First-principles data

| Formula | Space group | Theory | Result | measured |
|---|---|---|---|---|
| cubic Ca3In | Fm-3m, No. 225 | the RPA on formation and cohesion (on PBEsol's orbitals) | cohesive energy in the random-phase approximation 1.91 eV/atom | - |
| TiP-type zirconium monoarsenide | - | the RPA on formation and cohesion (on PBEsol's orbitals) | cohesive energy in the random-phase approximation 5.66 eV/atom | - |
| Ag3Sb | Pmmn | the RPA on formation and cohesion (on PBEsol's orbitals) | cohesive energy in the random-phase approximation 2.67 eV/atom; formation energy E_f at the RPA level 0.03 eV/atom | formation enthalpy -0.5199 kJ/mol (powder) |
| orthorhombic Ca2AsF | Pmmn, No. 59 | the RPA on formation and cohesion (on PBEsol's orbitals) | cohesive energy in the random-phase approximation 3.91 eV/atom | - |
| trigonal CoNiAs2 | P-3m1, No. 164 | the RPA on formation and cohesion (on PBE's orbitals) | cohesive energy in the random-phase approximation 3.71 eV/atom; formation energy E_f at the RPA level -0.27 eV/atom | - |
| trigonal ZrSeS | P3m1, No. 156 | the RPA on formation and cohesion (on PBEsol's orbitals) | cohesive energy in the random-phase approximation 5.26 eV/atom | - |
| hexagonal Zr2CAs | P63/mmc, No. 194 | the RPA on formation and cohesion (on PBEsol's orbitals) | cohesive energy in the random-phase approximation 6.56 eV/atom | - |
| monoclinic Sr2AuAs | P21/m, No. 11 | the RPA on formation and cohesion (on PBEsol's orbitals) | cohesive energy in the random-phase approximation 3.32 eV/atom | - |
| tetragonal ZrCd | P4/nmm, No. 129 | the RPA on formation and cohesion (on PBEsol's orbitals) | cohesive energy in the random-phase approximation 3.60 eV/atom | - |
| TiP2 | Pnma | the RPA on formation and cohesion (on PBEsol's orbitals) | cohesive energy in the random-phase approximation 4.54 eV/atom | - |
| tetragonal SrRh6As4 | I4/mmm, No. 139 | the RPA on formation and cohesion (on PBEsol's orbitals) | cohesive energy in the random-phase approximation 4.73 eV/atom | - |
| MgIn3 | Pm-3m | the RPA on formation and cohesion (on PBEsol's orbitals) | cohesive energy in the random-phase approximation 2.17 eV/atom | - |
| tetragonal NaRu2P2 | I4/mmm, No. 139 | the RPA on formation and cohesion (on PBEsol's orbitals) | cohesive energy in the random-phase approximation 4.70 eV/atom; formation energy E_f at the RPA level -0.56 eV/atom | - |
| B27 titanium monosilicide | - | the RPA on formation and cohesion (on PBEsol's orbitals) | cohesive energy in the random-phase approximation 5.07 eV/atom | - |
| trigonal SnTe2S6 | P-3, No. 147 | the RPA on formation and cohesion (on PBEsol's orbitals) | cohesive energy in the random-phase approximation 2.75 eV/atom | - |
| orthorhombic ZrTiB4 | Immm, No. 71 | the RPA on formation and cohesion (on PBEsol's orbitals) | cohesive energy in the random-phase approximation 6.41 eV/atom | - |